[DFT-PBEsol] (101)-oriented V2RhPd2 surface in I4/mmm, 8.0 Å thick: calculated electronic band gap = 0.0 eV
[hybrid DFT (HSE06)] (110)-oriented VCo3Ga2 surface in P4/mmm, 11.4 Å thick: calculated electronic band gap = 0.0 eV
[LDA+SOC] GeSbSe3 in R-3 (remark: doubtful: the gap is so narrow that the bands may be crossed or inverted): calculated electronic band gap = 0.0 eV
[DFT (LDA)] GeSbTe3 in P2_1/m, 2D sheet, 2-layer-thick film: calculated electronic band gap = 0.0 eV
[HISS] (0001)-oriented iridium surface in P6_3/mmc, 15.5 Å thick: calculated electronic band gap = 0.0 eV [experiment: bulk Ir (Fm-3m): band gap = 0 eV (a metal, no gap)]
[hybrid DFT (HSE06)] PtAg5, slab model of the (10-10) surface, film thickness ca. 13 Å, Miller–Bravais indices {11-20} in the hexagonal parent, Cu substitution at the outermost Ag positions: calculated electronic band gap = 0.0 eV
[hybrid DFT (HSE06)] Ag2Al3 in R-3m: calculated electronic band gap = 0.0 eV
[hybrid DFT (HSE06)] (100)-oriented GdFe2B2 surface in I4/mmm, 5.4 Å thick: calculated electronic band gap = 0.0 eV
[hybrid DFT (HSE06)] Co2Pt, slab model of the (001) surface, ~11 Å thick: calculated electronic band gap = 0.0 eV
[hybrid DFT (HSE06)] IrRh5Pt2Al8 in Fmmm: calculated electronic band gap = 0.0 eV
[hybrid DFT (HSE06)] InAl3As3Sb in R3m, (11-20) surface, 8.4 Å film: calculated electronic band gap = 1.6 eV
[hybrid DFT (HSE06)] BeHgS2 in I-42d, (110) surface, 5.8 Å film: calculated electronic band gap = 3.2 eV